First-principles data

Within r2SCAN meta-GGA, Mg₂TaCu (I4/mmm, No. 139) is found to have a volume of 17.1 Å³/atom. La2Ni2Zn (Immm) was studied in HSE06 hybrid DFT, where its density of states within about 0.2 eV of the Fermi level equals 0.543 states/eV per atom. CuInSn (P21/m) was studied in DFT (PBEsol), where its volume equals 21.2 Å³/atom. Ba₃SSe₂ (C2/c, No. 15) was studied in DFT (PBEsol), where its transverse speed of sound in a polycrystal equals 2.200 km/s and its elastic Debye temperature equals 224.8 K. Ti₂NbCu (Fm-3m, No. 225) (using the Ti₂NbPd cell parameters) was studied in r2SCAN meta-GGA, where its mean distance to the nearest neighbour equals 2.749 Å and its mean distance from the Cu site to its 8 nearest neighbours equals 2.749 Å. Within r2SCAN+D3(BJ)-ATM, LaLuCu₂O₂Se₂ (P4mm, No. 99) (using the LaLuCu₂O₂Te₂ cell parameters) (remark: doubtful) is found to have a mean electronic relative permittivity of 7.402 and a long-wavelength refractive index (mean over directions) of 2.721. SrMg₂SbBi (P3m1, No. 156) was studied in WC, where its hole mass (harmonic mean over directions) equals 0.160 m_e. Sn5Si2C (P3m1) was studied in GFN1-xTB (tight binding), where its lowest optical phonon at the zone centre (negative if imaginary) equals -34.77 cm⁻¹. Within optPBE-vdW, GaGeP (P3m1, No. 156) is found to have a volume of 22.1 Å³/atom. Within DFT (PBEsol), VIr₅ (P4/mmm, No. 123) (using the VPt₅ cell parameters) (remark: without LO-TO splitting) is found to have a highest zone-center phonon frequency of 232 cm-1. ferroelectric lithium tantalate (R3c, No. 161) (+1.5% [0001] uniaxial strain) was studied in PET-OMat-S (machine-learned potential), where its volume equals 10.9 Å³/atom. In experiments on unstrained LiTaO3 (R3c), the volume is 10.57 Å³/atom (293 K, diffraction). Zr₄CuGa (I422, No. 97) was studied in DFT (PBEsol), where its resistivity times mean free path, ρλ (in the basal plane) equals 18.70 10⁻¹⁶ Ω m², its resistivity times mean free path, ρλ (along c) equals 18.10 10⁻¹⁶ Ω m², its Poisson's ratio (Hill average) equals 0.363, its longitudinal speed of sound in a polycrystal equals 4.747 km/s, its transverse speed of sound in a polycrystal equals 2.198 km/s and its elastic Debye temperature equals 276.3 K.